Computed values

MnFeSnSb$_{2}$(PO$_{4}$)$_{6}$ (space group R3, rhombohedral) was studied in r2SCAN+U, where its calculated least direct gap equals 1.18 eV and its calculated band gap with spin-orbit coupling equals 1.13 eV. Within hybrid DFT (HSE06), TlSrBr$_{2}$Cl (space group Cmcm, orthorhombic) is found to have a calculated band gap of 4.57 eV. the Zr$_{5}$CN$_{4}$ (31-2) surface (space group C2/m, monoclinic) was studied in DFT (r2SCAN), where its surface energy equals 1.63 J/m2. Within hybrid DFT (HSE06), MgAl$_{30}$O$_{45}$ (space group R3, rhombohedral) is found to have a calculated band gap of 4.38 eV. Within hybrid DFT (HSE06), Ac4Al3CrO12 (space group P4/mmm) is found to have a calculated band gap of 4.47 eV. Within r2SCAN+rVV10, CsLiMg$_{2}$Te$_{3}$ (space group P222$_{1}$, orthorhombic) is found to have a density of 4.05 g/cm³, an energy above competing phases of 58 meV/atom and a cohesive energy of 3.08 eV/atom. MgInSnAs3 (space group Imm2) was studied in r2SCAN+rVV10, where its net moment equals 0.00 μB/atom. As measured, KBiSe2 (R-3m) has a band gap of 1.09 eV (powder, diffuse reflectance). As measured, KBiSe2 (alloy, Fm-3m) has a band gap of 0.84 eV (diffuse reflectance). KBiSe$_{2}$ (space group R-3m, rhombohedral) was studied in hybrid DFT (HSE06), where its calculated least direct gap equals 2.10 eV and its calculated band gap with spin-orbit coupling equals 1.18 eV. Within DFT (r2SCAN), V$_{6}$WRu (space group I4/mmm, tetragonal) is found to have a bulk modulus of 230 GPa. When Al2Si2O7 (metakaolinite) is measured, the density is 2.6 g/cm³ (298 K). Within DFT (r2SCAN), Al$_{2}$Si$_{2}$O$_{7}$ (space group P-1, triclinic) is found to have a density of 3.22 g/cm³, an energy above competing phases of 36 meV/atom and a cohesive energy of 6.43 eV/atom. Ho$_{2}$W$_{3}$O$_{12}$ (space group R-3c, rhombohedral) was studied in DFT (r2SCAN), where its bulk modulus equals 50 GPa. BaCuGa (space group P2$_{1}$3, cubic) was studied in DFT (r2SCAN), where its net moment equals 0.00 μB/atom. Within hybrid DFT (HSE06), MnHfN2 (space group Pna21) is found to have a net moment of 0.00 μB/atom. Mo$_{7}$TcGe$_{8}$Si$_{8}$ (space group I4mm, tetragonal) was studied in DFT (r2SCAN), where its bulk modulus equals 194 GPa. CsV$_{6}$Sb$_{6}$ (space group C2/m, monoclinic) was studied in r2SCAN+rVV10, where its density equals 6.32 g/cm³, its cohesive energy equals 3.96 eV/atom and its states at Fermi level equals 0.491 per eV per atom. Within G0W0@r2SCAN, Cs$_{2}$LiSiSe (space group P-42m, tetragonal) is found to have a calculated band gap by G0W0 of 2.55 eV. The (011) surface of RuSiAsP (space group Pnma) was studied in DFT (PBEsol), where its surface energy equals 1.42 J/m2. Within r2SCAN, without spin-orbit coupling, at 300 K, Mg3N2 (space group Ia-3) is found to have a density-of-states mass of the electrons of 0.22 mₑ and a density-of-states mass of the holes of 15.70 mₑ. Within DFT (r2SCAN), MnAl2Ge (space group Cmcm) is found to have a shear modulus of 73 GPa and a Young's modulus of 177 GPa. CuAl$_{5}$O$_{9}$ (space group P321, trigonal) was studied in DFT (r2SCAN), where its shear modulus equals 152 GPa and its Young's modulus equals 379 GPa. Within r2SCAN+rVV10, NaTaTe$_{2}$ (space group P6$_{3}$/mmc, hexagonal) (elements: metals) is found to have an energy of the cheapest swap of two unlike atoms of 4.73 eV. TaNbC2 (space group R-3m) was studied in DFT (r2SCAN), where its bulk modulus equals 325 GPa. Within DFT (r2SCAN), the Nb$_{2}$CP MAX phase (10-10) surface (remark: on (10−10), O next to Nb, H to Nb and P) is found to have a barrier to splitting adsorbed H2O in r2SCAN of 0.61 eV and a transition-state energy for splitting H2O in r2SCAN of -0.27 eV. Ni2GeAs (space group P-6m2) was studied in DFT (r2SCAN), where its bulk modulus equals 153 GPa. The (001) surface of CsScTe4 (space group P4/nbm) was studied in r2SCAN+rVV10, where its surface energy equals 0.36 J/m2. Within r2SCAN+rVV10, the LaCo$_{2}$B$_{2}$ (001) surface (space group I4/mmm, tetragonal) (spin-restricted) is found to have a surface energy of 1.84 J/m2. TaPt$_{5}$Si (space group P4/mmm, tetragonal) was studied in DFT (r2SCAN) (remark: with spin-orbit coupling), where its energy above competing phases equals 33 meV/atom. Within optB86b-vdW, BaMgSi (space group P4/nmm) is found to have a net moment of 0.00 μB/atom. A substitutional sodium impurity at the calcium site (Na$_{\mathrm{Ca}}$) in Ruddlesden-Popper Ca$_{3}$Ti$_{2}$O$_{7}$ was studied in r2SCAN, against HSE06's band edges, where its defect's donor level, below the conduction-band bottom equals 3.10 eV, its defect's deepest level, from the nearer band edge equals 0.96 eV and its defect's acceptor level, above the valence-band top equals 0.96 eV. Mg$_{7}$Be$_{15}$In$_{2}$Te$_{24}$ (space group P1, triclinic) was studied in DFT (r2SCAN), where its shear modulus equals 24 GPa and its Young's modulus equals 61 GPa. Within r2SCAN+rVV10, the RhCuZn$_{2}$Sb$_{2}$ (211) surface (space group I-42d, tetragonal) is found to have a surface energy of 1.11 J/m2. Within hybrid DFT (HSE06), antifluorite Rb$_{2}$Se is found to have a calculated band gap of 2.67 eV.